Simulation summary

Ir6PbGe5 (iridium lead germanide) (R32)
functional: r2SCAN meta-GGA
density: 14.54 g/cm³
mean distance to the nearest neighbour: 2.518 Å
lattice constant a: 6.370 Å
lattice constant c: 16.81 Å
mean distance from Pb to its 6 nearest neighbours: 2.777 Å
mean distance from Ge to its 6 nearest neighbours: 2.544 Å

gamma-CuI (F-43m)
functional: HSE06 hybrid DFT
volume: 28 Å³/atom
experiment: volume 27.74 Å³/atom (diffraction)

Cd8S6SeTe (R3m)
functional: PET-OMAD-S (machine-learned potential)
formation energy: -0.6 eV/atom

MoNiCu2 (P4mm)
functional: DFT (PBEsol)
resistivity at 300 K: 18 μΩ cm